Compound & Symmetry & experiment & Functional & Atomic volume [Å3/atom] \\
\hline
La3Pt8Sb & R3m & - & DFT-r2SCAN & 20 \\
CsCl-type HoRh & - & volume = 19.44 Å³/atom (diffraction) & DFT-r2SCAN & 19 \\